Calculated properties

KCdSb [P63/mmc] was studied in HSE06, where its computed band gap equals 0.83 eV. Li4FeW2SbO12 [P1] was studied in r2SCAN+U, where its computed band gap equals 2.43 eV. cadmium silicon diphosphide [P-4m2] was studied in HSE06, where its computed band gap equals 1.19 eV. Measurements on CdSiP2 (I-42d) find a band gap of 2.2 eV. Within HSE06, Ca4Bi6O13 [Amm2] is found to have a computed band gap of 2.97 eV. Measurements on it find a band gap of 2.82 eV (powder, diffuse reflectance).